At the r2SCAN+U level, NiGeF6 (space group R-3) shows a largest atomic moment of 1.77 μB, a magnetisation of 0.00 T and a lead of parallel spins over the best other order of -1 meV per magnetic atom. At the a fit to the RPA's screening (on r2SCAN's bands) level, orthorhombic SrAg2SnSe4 (space group I222) shows an inverse range of the screening of 1.22 Å⁻¹. At the DFT-HSE06 level, trigonal BaMgCdP2 (space group P3m1) shows a volume of 25.3 Å³ per atom. According to vdW-DF3-opt2, defect chalcopyrite ZnGa2S4 (space group I-4) has a volume of 20.7 Å³ per atom. According to HSE06+D3, monoclinic Cs4BiBr3 (space group C2/m) has a calculated least direct gap of 0.82 eV, a density of 5.10 g/cm³ and an energy above competing phases of 35 meV/atom. According to DFT-r2SCAN, CsMnCl3 (space group R-3m) has an energy of formation of -1.96 eV per atom. Experimentally, CsMnCl3 (R-3m) has a formation enthalpy of -228.8 kcal/mol (CsMnCl3-I, rhombohedral, 298 K, solution calorimetry). At the DFT-PBE level, tetragonal CeCoIn5 (space group P4/mmm) shows a volume of 23.3 Å³ per atom. In experiments on CeCoIn5 (P4/mmm), the volume is 22.80 Å³/atom (diffraction). According to DFT-r2SCAN, cubic Mn3NiC (space group Pm-3m) has a largest atomic moment of 2.93 μB, a magnetisation of 0.00 T, a size of the spin polarisation at Fermi level of 0.0 % and a lead of parallel spins over the best other order of -28 meV per magnetic atom. According to r2SCAN+U, monoclinic LiCuFeF6 (space group Pc) has a largest atomic moment of 4.04 μB, a magnetisation of 0.47 T and a lead of parallel spins over the best other order of -26 meV per magnetic atom. According to r2SCAN+U, monoclinic V2O3F (space group C2/m) has a volume of 10.7 Å³ per atom. According to PBEsol+DMFT at 600 K with a fixed double counting, paramagnetic, orthorhombic LuCoSn (space group Pnma) has a paramagnet's gap by DMFT of 0.0 eV, a mass enhancement by DMFT of 1.5, an electronic heat capacity coefficient γ by DMFT, per formula unit of 7.9 mJ/(mol K²), a largest instantaneous local moment along one axis by DMFT of 1.46 μB and a paramagnet's largest lasting local moment along one axis by DMFT of 0.3 μB. At the DFT-PBE level, Cs3LaF6 (space group P21/c) shows a density of 4.07 g/cm³ and a cohesive energy of 4.62 eV/atom. According to r2SCAN+U, triclinic CaFe11O16 (space group P1) has a volume of 11.1 Å³ per atom. According to the RPA on formation and cohesion (on PBE's orbitals), PbCO3 (space group R3m) has a formation energy by the RPA of -1.43 eV per atom and a cohesive energy by the RPA of 4.86 eV per atom. In experiments on PbCO3 (Pnma), the cohesive energy is 2358.3 kJ/mol (298.15 K, atomisation enthalpy at 298 K). In experiments on PbCO3 (cerussite, Pnma), the formation enthalpy is -700 kJ/mol (298 K). At the DFT-r2SCAN level, orthorhombic Li7Sn2 (space group Imma) shows an energy of formation of -0.36 eV per atom. Experiment gives Li7Sn2 (Cmmm) a formation enthalpy of -360.9 kJ/mol (powder, calorimetry). According to r2SCAN+rVV10 fit to orders, Monte Carlo, Co5S4Br2 (space group P-4m2) (transition: Néel) has a Néel temperature by the fit to orders of 258 K.